Simulation summary

compound	space group	case	functional	result	experimental value
orthorhombic InSc$_{2}$YN$_{4}$	Pmm2, #25	-1% biaxial strain in the (001) plane	WC	calculated smallest direct gap 0.581 eV	-
tetragonal SnZrBa$_{2}$O$_{6}$	P4/mmm, #123	+1% biaxial strain in the (001) plane	PW91	calculated band gap 2.1 eV	unstrained BaZr0.5Sn0.5O3 (alloy, Pm-3m): band gap 4.2 eV (UV-vis diffuse reflectance at room temperature)
Al5P3As2	Cm	-	GFN1-xTB (tight binding)	shear modulus (Hill average) 34.60 GPa; Young's modulus (Hill average) 88.95 GPa; Poisson's ratio (Hill average) 0.285; Vickers hardness (empirical estimate) 5.224 GPa; longitudinal speed of sound in a polycrystal 6.275 km/s; transverse speed of sound in a polycrystal 3.439 km/s	-
monoclinic CuAuNa$_{4}$P$_{2}$	C2/m, #12	+1.5% biaxial strain in the (100) plane	DFT-PBE	volume 21 Å³ per atom	-
trigonal Sn$_{2}$Ge$_{5}$Si$_{5}$	P3m1, #156	+3% uniaxial strain along [11-20]	GFN1-xTB (tight binding)	volume 25 Å³ per atom	-
tetragonal SnAu$_{2}$MgS$_{4}$	I$\bar{4}$, #82	-	DFT-PBEsol	volume 23 Å³ per atom	-
cubic PbTiO3	Pm-3m	-	DFT (r2SCAN)	bulk modulus 197 GPa	PbTiO3 (tetragonal perovskite, P4mm): bulk modulus 85.7 GPa (X-ray diffraction)
Si4Ge3Sn	Pm	+1.5% biaxial strain in the (100) plane	PET-MAD-S 1.6 (machine-learned potential)	volume 23 Å³ per atom	-